Simulation summary

trigonal WMoS2Se2 [P3m1], point defect Sb_Se (next to 3 W), 1/8 substitution
functional: HSEsol
theoretical largest energy gap near the Fermi level: 0.741 eV
theoretical highest occupied to lowest unoccupied eigenvalue gap: 0.000 eV
experimental value: WMoS2Se2 (alloy, P63/mmc): optical gap 1.74 eV (nanostructure, UV-Vis absorbance)

monoclinic InB5N6 [Cm]
functional: HSE06@PBE
theoretical largest energy gap near the Fermi level: 3.611 eV
theoretical highest occupied to lowest unoccupied eigenvalue gap: 3.611 eV

hexagonal Sr6GaN5 [P63/mcm], point defect Cu_i^0, 24 atoms per supercell
functional: GGA-PBEsol
theoretical largest energy gap near the Fermi level: 0.842 eV
theoretical highest occupied to lowest unoccupied eigenvalue gap: 0.000 eV

InAl2N3 [Cm]
functional: PBEsol+D3
theoretical largest energy gap near the Fermi level: 1.769 eV
theoretical highest occupied to lowest unoccupied eigenvalue gap: 1.769 eV